C5H9NO5Rh (P-1): calculated and measured properties

Volume. In the lab it is 9.78 Å³/atom (diffraction). Calculations give 9.36 Å³/atom with r²SCAN+rVV10.